DFT results

## PtNiGe2 (Pmn21), -0.5% biaxial strain in the (001) plane
WC results
volume: 15 Å³ per atom

## Sn$_{2}$GeSiO$_{8}$ (No. 5), under biaxial strain of -0.5% in the (001) plane
GGA-PBEsol results
longest Si bond length in the first coordination shell: 1.640 Å
strain along the (001) plane normal: 0.205 %

## CrHfN$_{2}$ (No. 187), with the lattice vectors of HfTiN$_{2}$
LAK results
remark: doubtful
avg. Fermi velocity v$_{F}$: 2.779 10⁵ m/s

## AlIn$_{2}$Sb$_{3}$ (No. 119)
HSE06@PBE results
theoretical energy band gap: 0.8 eV

## ScInN2 (P3m1)
GGA-PBEsol results
m$_{e}$*: 0.54 m_e

## SnZn$_{2}$GeO$_{6}$ (No. 146), under biaxial strain of +1% in the (0001) plane
GGA-PBE results
volume: 11 Å³ per atom

## TiZrN$_{2}$ (No. 123)
GGA-PBEsol results
volume: 11 Å³ per atom

## Li2TaPO6 (R-3)
GGA-PBE results
second-order elastic constant C$_{13}$: 139.7 GPa
second-order elastic constant C$_{33}$: 311.4 GPa
second-order elastic constant C$_{44}$: 151.0 GPa
Voigt-Reuss-Hill Poisson ratio ν$_{VRH}$: 0.224
isotropic aggregate V$_{P}$: 7.747 km s⁻¹
isotropic aggregate V$_{S}$: 4.618 km s⁻¹

## PtRuS$_{4}$ (No. 65)
GGA-PBEsol results
N(E) within ~0.2 eV of E$_{F}$: 0.888 states/eV per atom

## La-123 (La-123), +1.6% equibiaxial strain in (001), other strain components zero
GGA-PBEsol results
remark: doubtful
N(E) within ~0.4 eV of E$_{F}$: 0.385 states/eV per atom

## In$_{5}$N$_{2}$P$_{3}$ (No. 44), -1.5% axial strain in the [100] direction
GGA-PBEsol results
length of lattice vector a: 3.825 Å
lattice constant b: 19.78 Å
c: 5.474 Å
D$_{calc}$: 5.573 g/cm3
mean nearest-neighbour distance: 2.308 Å
shortest P nearest-neighbour distance: 2.486 Å

## simple cubic tin
r2SCAN+D3(BJ) results
avg. Fermi velocity v$_{F}$: 13.75 10⁵ m/s

## α-gallium, under biaxial strain of +1.2% in the (100) plane
GGA-PBEsol results
N(E) within ~0.2 eV of E$_{F}$: 0.205 states/eV per atom
elastic strain energy: 1.846 meV/atom
average of the two in-plane principal stresses (tension taken as positive): 1.129 GPa

## GdNaO$_{2}$ (No. 141)
GGA-PBE results
maximum local spin moment: 6.802 μ_B

## HfGe2Si3N8 (Pm), +1.6% biaxial strain in the (100) plane, other dimensions held
GGA-PBEsol results
remark: doubtful
hole effective mass (harmonic mean over directions): 1.539 m_e

## hexagonal perovskite cesium magnesium chloride, +1% equibiaxial strain in (0001), other strain components zero
PBEsol+D3(BJ) results
elastic strain energy: 0.524 meV/atom
average of the two in-plane principal stresses (tension taken as positive): 0.492 GPa

## ErGa2 (P6/mmm), -0.5% biaxial strain in the (10-10) plane
GGA-PBEsol results
N(E) within ~0.2 eV of E$_{F}$: 3.274 states/eV per atom
avg. Fermi velocity v$_{F}$: 0.894 10⁵ m/s
spin polarization P close to the Fermi level: -85.58 %
maximum local spin moment: 2.471 μ_B
elastic strain energy: 44.06 meV/atom
average of the two in-plane principal stresses (tension taken as positive): -0.620 GPa

## CdMgNa$_{2}$ (No. 194), +3% axial strain in the [1$\bar{1}$00] direction
GGA-PBE results
N(E) within ~0.2 eV of E$_{F}$: 0.489 states/eV per atom
elastic strain energy: 2.504 meV/atom
uniaxial stress (+ tensile, − compressive): 0.768 GPa

## AlIn$_{3}$N$_{2}$Sb$_{2}$ (No. 25), -1.6% axial strain in the [010] direction
PET-MAD-S 1.6 (machine-learned potential) results
elastic strain energy: 1.034 meV/atom
uniaxial stress (+ tensile, − compressive): -0.930 GPa

## Ga5PAs4 (I-4)
DFT-LDA results
length of lattice vector a: 8.801 Å
c: 5.567 Å
D$_{calc}$: 5.232 g/cm3
mean nearest-neighbour distance: 2.385 Å

## Au$_{5}$HBr$_{4}$ (No. 139)
rVV10 results
remark: without LO-TO splitting
highest optical phonon frequency at Γ: 153 1/cm

## Al$_{4}$GaAs$_{4}$Sb (No. 160), under biaxial strain of -0.8% in the (0001) plane
GGA-PBE results
strain along the (0001) plane normal: 0.383 %

## Mo4S3Se4Te (Cm), +1.6% uniaxial strain along [010], other dimensions held
GFN1-xTB (tight binding) results
m$_{e}$*: 0.78 m_e

## MoNb$_{3}$Se$_{6}$Te$_{2}$ (No. 6)
rev-vdW-DF2 results
mean bond length between the Nb site and its 6 nearest neighbours: 2.647 Å

## tetrataenite (FeNi)
GGA-PBEsol results
N(E) within ~0.4 eV of E$_{F}$: 0.803 states/eV per atom
spin polarization P close to the Fermi level: -27.88 %
maximum local spin moment: 2.535 μ_B
relative energy vs. R$\bar{3}$m ordering: -65.91 meV/atom
observed: Fe0.5Ni0.5 (alloy, Fm-3m): ordered moment 2.6 μB (for Fe, neutron diffraction and magnetometry)

## InTlN$_{2}$ (No. 8)
DFT-LDA results
volume: 16 Å³ per atom

## BiMg$_{2}$ (No. 187)
r²SCAN results
N(E) within ~0.2 eV of E$_{F}$: 0.477 states/eV per atom
avg. Fermi velocity v$_{F}$: 9.172 10⁵ m/s
relative total energy (P6/mmm phase taken as zero): -79.95 meV/atom

## yttrium nitride (No. 216)
GGA-PBEsol results
isotropic aggregate V$_{S}$: 2.583 km s⁻¹
elastic Debye temperature θ$_{D}$: 332.1 K

## GaAlP2 (P3m1)
revPBE results
static ε$_{r}$: 12

## tetragonal strontium titanate (No. 140), shear strain of +4.5% between the [110] and [001] directions
DFT-LDA results
theoretical energy band gap: 1.8 eV
observed: unstrained SrTiO3 (perovskite, I4/mcm): band gap 3.26 eV (single crystal, 3 K, optical absorption)

## K2CdH2Br2 (P4/mmm)
PBE+D3 results
remark: doubtful: it includes the strain energy of another functional's geometry
formation energy: -0.9 eV per atom

## Ni$_{2}$CoRu (No. 160)
MACE-MPA-0 (machine-learned potential) results
minimum optical phonon frequency ω$_{min}$ at the Γ point (imaginary modes negative): 90.15 1/cm